DFT results

| crystal | space group | system | functional | remark | result | experimental value |
|---|---|---|---|---|---|---|
| ordered Sn0.25Ge0.5Si0.25O2 | Pm | - | DFT-PBE | - | effective mass of electrons 0.21 m0 | - |
| SrLa | - | (11-20) film, about 12 Å thick, with Na for the outermost Sr | PBE+D4 | - | calculated energy band gap 0.0 eV | - |
| LiBO2 | P21/c | (010) surface, 6.6 Å film | DFT-PBEsol | - | CBM depth below vacuum 1.1 eV | - |
| Ba2CaNSb | P4/mmm | - | DFT-PBE | - | crystallographic density Dx 4.910 g cm⁻³; ⟨dNN⟩ 2.842 Å; avg. distance from Ca to its 2 NNs 2.470 Å; avg. distance from Ba to its 2 NNs 2.777 Å | - |
| SrFe2As2 | I4/mmm | (101) surface, 11.1 Å film | PET-OMat-S (machine-learned potential) | - | surface energy per unit area 0.9 J/m^2 | - |
| In4AlGaAs6 | Cm | neutral In monovacancy (site 2 of 2), 36-atom cell, from the pure elements | r2SCAN+D4 | doubtful: it includes the strain energy of another functional's geometry | formation energy E_f 4.1 eV | - |
| PtS2 | P-3m1 | sheet, 1 layer | PET-OMat-S+D3(BJ) (machine-learned potential) | - | cleavage energy Ecl 0.6 J/m^2 | - |
| InGaO3 | R32 | - | PBE0@PBE | - | calculated largest spacing between adjacent energy levels near the Fermi level 3.954 eV; calculated HOMO-LUMO gap 3.954 eV | InGaO3 (β-Ga2O3 type, C2/m): band gap 3.3 eV (approximate) |
| Fe2AsI(11-20) surface | P-6m2 | 7.5 Å film | DFT-PBE | doubtful: it includes the strain energy of another functional's geometry | surface energy per unit area 0.3 J/m^2 | - |
| PbSiGe2(11-20) surface | P3m1 | 6.2 Å film | optB88-vdW | - | workfunction 4.0 eV | - |
| InBP2 | P3m1 | - | DFT-PBEsol | - | cell length a 3.600 Å; cell length c 6.311 Å; crystallographic density Dx 4.398 g cm⁻³; ⟨dNN⟩ 2.123 Å; minimum interatomic distance 1.950 Å | - |
| NbSe2 | R-3m | sheet, 3 layers | optB88-vdW | - | workfunction 5.2 eV | NbSe2 (P63/mmc): work function 5.9 eV |
| brucite-type H2CdO2 | - | - | vdW-DF-C09 | - | mean atomic volume 10 Å^3/atom | H2CdO2 (Cm): volume 9.85 Å³/atom (diffraction) |
| ordered In0.75Ga0.25Se0.25S0.75 | - | sheet | DFT-HSE06 | doubtful | ionization potential (IP) 6.8 eV | - |
| ε-W2C | - | S at the C position (site 1 of 2), 1 in 9 | LAK | - | DOS within ~0.4 eV of EF 0.426 states/eV per atom | - |
| Tl2CdSnTe4(100) surface | I-42m | 8.7 Å film | DFT-PBE | - | surface energy per unit area 0.1 J/m^2 | - |
| GaVC2 | R3m | neutral Ga monovacancy, 28-atom cell | DFT-PBEsol | doubtful: the moment doesn't fit the electron count, so bands are partly filled on this k-mesh | total spin magnetic moment of the cell 1.109 Bohr magnetons; largest single-site spin moment (m_max) 0.110 Bohr magnetons | - |
| Ni2AuSn | P4/mmm | In substituting for Sn, 1 in 8 | DFT-PBE | - | substitutional energy -0.1 eV | - |
| Ge3N4 | I-43d | neutral Ge monovacancy, 28-atom cell, N-rich | DFT (LDA) | doubtful: it includes the strain energy of another functional's geometry | formation energy E_f 7.8 eV | - |
| ScNbB2 | Pmn21 | - | DFT-r2SCAN | - | calculated energy band gap 0.0 eV | - |
| NbNiSi(101) surface | P42/mmc | 9.9 Å film | DFT-PBE | - | surface energy per unit area 1.6 J/m^2 | - |
| Zn4TeSe3 | P-43m | In substituting for Zn, 1 in 16 | DFT-PBEsol | doubtful | total spin magnetic moment of the cell 0.926 Bohr magnetons | - |
| SnSi5C3Ge3 | P3m1 | - | GFN1-xTB (tight binding) | - | DOS within ~0.4 eV of EF 0.106 states/eV per atom | - |
| MoFe2B4(001) surface | Immm | 6.2 Å film | DFT-r2SCAN | - | magnetic moment 0.6 μ_B/atom | - |